{"formula": "Nb2ZrSe6", "sg": "C2/m, monoclinic", "xc": "r2SCAN+D3(BJ)", "cell volume per atom [Å³/atom]": 24}
{"formula": "Ba2BiNbO6", "sg": "C2/m, monoclinic", "xc": "DFT (PBEsol)", "cell volume per atom [Å³/atom]": 15}
{"formula": "Sc2PtCu2", "sg": "I4/mmm, tetragonal", "xc": "hybrid DFT (HSE06)", "ΔHf [eV atom⁻¹]": -0.7}
{"formula": "Sr2Pb3O8", "sg": "C2/m", "xc": "AM05", "cell volume per atom [Å³/atom]": 17}
{"formula": "Cs2NaMnH6", "sg": "P-3m1, trigonal", "xc": "MACE-MPA-0 (machine-learned potential)", "VRH shear modulus G [GPa]": 9.31, "Hill-averaged Young's modulus [GPa]": 24.48, "c11 [GPa]": 39.57, "c12 [GPa]": 16.62, "c13 [GPa]": 6.59, "c33 [GPa]": 59.86}
{"formula": "LaCu5", "sg": "F-43m, cubic", "xc": "hybrid DFT (HSE06)", "bulk modulus B [GPa]": 89}
{"formula": "Nb2S9", "sg": "C2/c, monoclinic", "xc": "rev-vdW-DF2", "ΔHf [eV atom⁻¹]": -0.7}
{"formula": "Zr4Te5S", "sg": "C2/m", "case": "-1.5% biaxial strain in the (010) plane", "xc": "DFT (PBEsol)", "cell volume per atom [Å³/atom]": 25}
{"formula": "ordered MgAl1.5Ga0.5Te4", "sg": "C2, monoclinic", "xc": "DFT (PBEsol)", "computed bandgap energy [eV]": 1.5}
{"formula": "CuGaSb", "sg": "I4mm, tetragonal", "xc": "TASK", "mean density of states in a window of roughly ±0.2 eV centred on EF [states/eV per atom]": 0.353, "average vF [10⁵ m/s]": 10.08}
{"formula": "ordered Al0.5Ga0.5TaO4", "sg": "Cm, monoclinic", "xc": "DFT (PBEsol)", "remark": "doubtful: two programs disagree under PBEsol", "hole eff. mass (directional harmonic avg.) [m_e]": 2.982}
{"formula": "InGa2BP4", "sg": "R3m, rhombohedral", "xc": "optB88-vdW", "remark": "doubtful: the gap is so narrow that the bands may be crossed or inverted", "computed direct band gap [eV]": 0.103}
{"formula": "C6H14F2N2O10Sn2", "sg": "P-1, triclinic", "case": "P = 2 GPa", "xc": "GLLB-SC", "remark": "doubtful", "hole eff. mass (directional harmonic avg.) [m_e]": 2.381}
{"formula": "SrBiSbB2O7", "sg": "R3, rhombohedral", "xc": "hybrid DFT (HSE06)", "ΔHf [eV atom⁻¹]": -2.1}
{"formula": "β-BeO", "case": "(100)-plane biaxial strain: +1%", "experiment": "unstrained BeO (P63mc): band gap = 10.6 eV", "xc": "DFT (PBEsol)", "computed direct band gap [eV]": 6.956}
{"formula": "C4Te6", "sg": "P21/c, monoclinic", "xc": "rVV10", "computed direct band gap [eV]": 0.415}
{"formula": "GaAl2Sb3", "sg": "P3m1", "xc": "r2SCAN0", "computed direct band gap [eV]": 1.923}
{"formula": "cubic perovskite SmNiO3", "case": "relaxed from Pm-3m", "xc": "DFT (PBEsol)", "unit cell dimension a [angstrom]": 3.729, "mass density [g cm⁻³]": 8.232, "mean nearest-neighbour distance [angstrom]": 2.019, "smallest separation between any nickel atom and another atom [angstrom]": 1.865}
{"formula": "RhIn3", "sg": "Pnma, orthorhombic", "xc": "MACE-MPA-0 (machine-learned potential)", "lowest zone-centre optic mode frequency (negative when imaginary) [cm⁻¹]": 43.49}
{"formula": "V3Fe", "sg": "Pm-3n, cubic", "xc": "RPA@r2SCAN", "ΔHf [eV atom⁻¹]": -0.1}
{"formula": "Au2Ag2Ga", "sg": "C2/c, monoclinic", "xc": "HSEsol", "mean density of states in a window of roughly ±0.2 eV centred on EF [states/eV per atom]": 0.268}
{"formula": "AgNCO", "sg": "Pm, monoclinic", "xc": "GW (G0W0@HSE06)", "absorption edge at α = 10 μm⁻¹ [eV]": 4.266, "reflectivity at 589 nm [%]": 13.47, "refractive index at 589 nm": 2.159, "589 nm extinction coefficient": 0.000, "refractive index at 193 nm": 2.287, "193 nm extinction coefficient": 1.287}
{"formula": "ordered Co2Si0.5Ge0.5", "sg": "Pmn21, orthorhombic", "xc": "DFT (PBEsol)", "longitudinal wave speed cL in a polycrystal [km s⁻¹]": 6.555, "aggregate shear-wave velocity VS [km s⁻¹]": 3.485, "Debye temperature ΘD from the average sound velocity [K]": 526.7}
{"formula": "Ba2IrHgN", "sg": "P4/mmm, tetragonal", "xc": "MACE-MPA-0 (machine-learned potential)", "VRH shear modulus G [GPa]": 19.36, "Hill-averaged Young's modulus [GPa]": 50.17, "c11 [GPa]": 58.41, "c12 [GPa]": 16.11, "c13 [GPa]": 22.10, "c33 [GPa]": 174.9}
{"formula": "Ir7Pd2", "sg": "P-62m, hexagonal", "case": "in the unit cell of Ni7Pd2", "xc": "DFT (PBEsol)", "bulk modulus B [GPa]": 844}
{"formula": "TaTi5C4", "sg": "P3m1, trigonal", "xc": "MACE-MPA-0 (machine-learned potential)", "lowest zone-centre optic mode frequency (negative when imaginary) [cm⁻¹]": -70.98}
{"formula": "Sr2RhCoSi2", "sg": "P-4m2", "case": "+2.4% biaxial strain in the (001) plane", "xc": "PBEsol+DMFT", "maximum long-time d-shell magnetic moment in the paramagnetic phase [Bohr magnetons]": 0.202, "largest instantaneous d-shell moment m_inst [Bohr magnetons]": 1.387, "quasiparticle mass enhancement 1/Z": 1.121}
{"formula": "Mg2GeO4", "sg": "P-3m1, trigonal", "experiment": "Mg2GeO4 (Fd-3m): highest zone-centre phonon = 777 cm⁻¹ (powder, Raman)", "xc": "SevenNet-l3i5+D3(BJ) (machine-learned potential)", "remark": "without LO-TO splitting", "highest-frequency Γ mode without LO–TO splitting [cm⁻¹]": 769}
{"formula": "KZnCoH6", "sg": "P312, trigonal", "case": "P = 10 GPa", "xc": "TASK", "computed direct band gap [eV]": 2.154}
{"formula": "CrAl", "sg": "Fd-3m, cubic", "xc": "DFT (r2SCAN)", "cell volume per atom [Å³/atom]": 14}
{"formula": "MoNi8", "sg": "I4/mmm, tetragonal", "xc": "EAM (force field)", "lowest zone-centre optic mode frequency (negative when imaginary) [cm⁻¹]": 157.0}
{"formula": "SrPd2B2", "sg": "Fddd, orthorhombic", "xc": "DFT (r2SCAN)", "ΔHf [eV atom⁻¹]": -0.3}